Q: What does r2SCAN+rVV10 give for rubidium protactinium plutonium sulfide (Rb₃PaPu₂S₆) (#12)?
A: The D(EF) with spin-orbit interaction is 0.65 per eV per atom.

Task: estimate the r2SCAN+U result for O'3-NaNiO₂.
Answer: bulk modulus 126 GPa
In experiments on NaNiO2 (C2/m), the bulk modulus is 119.6 GPa (monoclinic Jahn-Teller distorted layered, 290 K, high-pressure neutron powder diffraction).

Q: What does r2SCAN+U give for sodium copper cobalt fluoride (Na₂CuCoF₆) (#14)?
A: The CBM effective mass is 7.40 m₀.

Task: estimate the r2SCAN result for MgIn₂Ga₂ intermetallic (#127).
Answer: gallium 4p occupation number per atom 2.3 and normalized first moment of the occupied Ga 4p projected density of states about EF -3.44 eV

Q: What does r2SCAN+rVV10 give for C23H27N3O3S (P1)?
A: The theoretical density is 1.39 g cm⁻³.

Q: What does r2SCAN give for nickel tin boride (Ni₂₁Sn₂B₆) (#225)?
A: The Sn-site Vzz is 0.00 ×10²¹ V/m², the B-site Vzz is 0.26 ×10²¹ V/m², the asymmetry parameter η of the B EFG tensor is 0.00, the magnitude of the B quadrupole coupling constant is 0.260 MHz and the max. NQR freq. (B) is 0.130 MHz.

Task: estimate the r2SCAN+U+rVV10 result for mercury manganese fluoride (HgMnF₂) (#166).
Answer: spectral position of the reflectivity minimum 440 nm and reflectivity at the dip wavelength 32 %

Task: estimate the r2SCAN result for La₃Pd₂Al₄ intermetallic (#12).
Answer: density of states at the Fermi level 0.71 per eV per atom